First-principles data

Formula & Symmetry & System & Theory & Theoretical bandgap [eV] & experimental value \\
\hline
orthorhombic In$_{3}$PSb$_{2}$(010) surface & Imm2 & 20.1 Å film & revTPSS & 0.32 & - \\
insoluble anhydrite (CaSO$_{4}$) & - & - & PBEsol & 6.06 & - \\
hexagonal TiO$_{2}$ & P6$_{2}$22 & - & HSE06 & 5.06 & TiO2 (tetragonal): band gap 3.05 eV \\
hexagonal CdTe & P6$_{3}$mc & - & HSE06 & 1.64 & CdTe (P63mc): band gap 1.47 eV (film, UV-Vis absorption) \\
ScSbSeTe2 & R3m & - & HSEsol & 0.80 & - \\
monoclinic TaNbV$_{2}$O$_{10}$ & Pm & - & PBE & 0.99 & - \\
Ta2O5 & Pmmn & (010) surface, 13.1 Å film & HSE06@PBE & 2.89 & bulk Ta2O5 (phase not stated): band gap 4.2 eV (300 K) \\
monoclinic Cd$_{2}$V$_{2}$O$_{7}$(110) surface & C2/m & 16.6 Å film & B3LYP & 4.30 & - \\